{"formula": "La2Au6Si", "sg": "P-3m1", "xc": "PBEsol", "bulk modulus B0 [GPa]": 112}
{"formula": "FePd₃Ni₂", "sg": "Cmmm", "xc": "SevenNet-0 (machine-learned potential)", "bulk modulus B0 [GPa]": 153}
{"formula": "Mn₂FeGe", "sg": "P4/mmm", "xc": "MACE-MPA-0 (machine-learned potential)", "bulk modulus B0 [GPa]": 121}
{"formula": "Ti6Mo7", "sg": "R-3m", "xc": "MACE-MPA-0 (machine-learned potential)", "bulk modulus B0 [GPa]": 161}
{"formula": "Au₂CuBi", "sg": "P4/mmm", "xc": "PET-MAD-S 1.6 (machine-learned potential)", "bulk modulus B0 [GPa]": 109}
{"formula": "CsNaCd2Sb2", "sg": "P-3m1", "xc": "PBEsol", "bulk modulus B0 [GPa]": 27}
{"formula": "B2 plutonium monotelluride", "xc": "BLYP", "bulk modulus B0 [GPa]": 45, "lab value": "PuTe (Fm-3m): bulk modulus 34 GPa (high-pressure X-ray diffraction)"}
{"formula": "PbZn₃Se₃Te", "sg": "Imm2", "xc": "PET-OMAD-S (machine-learned potential)", "bulk modulus B0 [GPa]": 37}
{"formula": "TaNbZr2Ti4As4", "sg": "Amm2", "xc": "MACE-MPA-0 (machine-learned potential)", "bulk modulus B0 [GPa]": 170}
{"formula": "Cr₅Co", "sg": "Cmmm", "xc": "PET-OMat-S (machine-learned potential)", "bulk modulus B0 [GPa]": 194}
{"formula": "RuPtAl₂", "sg": "Fmm2", "xc": "PET-MAD-S 1.6 (machine-learned potential)", "bulk modulus B0 [GPa]": 193}
{"formula": "Sc₂Co₃Al", "sg": "P6₃/mmc", "xc": "PET-OMat-S (machine-learned potential)", "bulk modulus B0 [GPa]": 127}
{"formula": "Y₃RhPd₂Ga₃", "sg": "P6̄2m", "xc": "PET-OMAD-S (machine-learned potential)", "bulk modulus B0 [GPa]": 99}
{"formula": "Cd₆LaSc", "sg": "P4/mmm", "xc": "PET-OMAD-S (machine-learned potential)", "bulk modulus B0 [GPa]": 58}
{"formula": "RhNiP", "sg": "P4/nmm", "xc": "LDA", "bulk modulus B0 [GPa]": 273}
{"formula": "Ti₂ZrTaW₄Si₄", "sg": "Amm2", "case": "lattice parameters set to Hf₂ZrTaW₄Si₄ values", "xc": "r2SCAN", "bulk modulus B0 [GPa]": 186}
{"formula": "K2GeBr6", "sg": "I4/m", "xc": "r2SCAN", "bulk modulus B0 [GPa]": 14}
{"formula": "Ru4Co2PtNi", "sg": "Amm2", "xc": "PBEsol", "bulk modulus B0 [GPa]": 288}
{"formula": "Rb₂SrZn₂S₄", "sg": "C2/m", "xc": "SevenNet-0 (machine-learned potential)", "bulk modulus B0 [GPa]": 22}
{"formula": "SrScIr₂Ga₂", "sg": "P3̄m1", "xc": "SevenNet-l3i5 (machine-learned potential)", "bulk modulus B0 [GPa]": 77}
{"formula": "SrRuTeO₆", "sg": "P312", "xc": "PBEsol", "bulk modulus B0 [GPa]": 102}
{"formula": "MgHg3S4", "sg": "P-43m", "xc": "HSE06", "bulk modulus B0 [GPa]": 59}
{"formula": "ZnTiF6", "sg": "Fm-3m", "xc": "PET-MAD-S 1.6 (machine-learned potential)", "bulk modulus B0 [GPa]": 89}
{"formula": "Pb2SnS3", "sg": "Immm", "case": "started as Imm2", "xc": "PBEsol", "bulk modulus B0 [GPa]": 60}
{"formula": "Pt₂ZnAl₂", "sg": "P3̄m1", "case": "at 8 GPa", "xc": "r2SCAN", "bulk modulus B0 [GPa]": 198}
{"formula": "Rb₂LaBiS₄", "sg": "P2/m", "case": "at 1 GPa", "xc": "r2SCAN", "bulk modulus B0 [GPa]": 46}
{"formula": "Mn4AuC2As", "sg": "P-6m2", "xc": "PET-OMat-S (machine-learned potential)", "bulk modulus B0 [GPa]": 176}
{"formula": "ZnIn2SnN4", "sg": "Pm", "xc": "PBEsol", "bulk modulus B0 [GPa]": 137}
{"formula": "NbAs₂ (niobium diarsenide)", "sg": "C2/m", "case": "initial space group C2/m", "xc": "PBEsol", "bulk modulus B0 [GPa]": 139}
{"formula": "NbIr₂", "sg": "C2/m", "xc": "r2SCAN", "bulk modulus B0 [GPa]": 288}
{"formula": "TiSb (titanium monoantimonide)", "sg": "P2₁3", "case": "lattice parameters set to ZrSb values", "xc": "HSE06", "bulk modulus B0 [GPa]": 53}
{"formula": "LaKSeTe", "sg": "R3m", "xc": "BLYP", "bulk modulus B0 [GPa]": 25}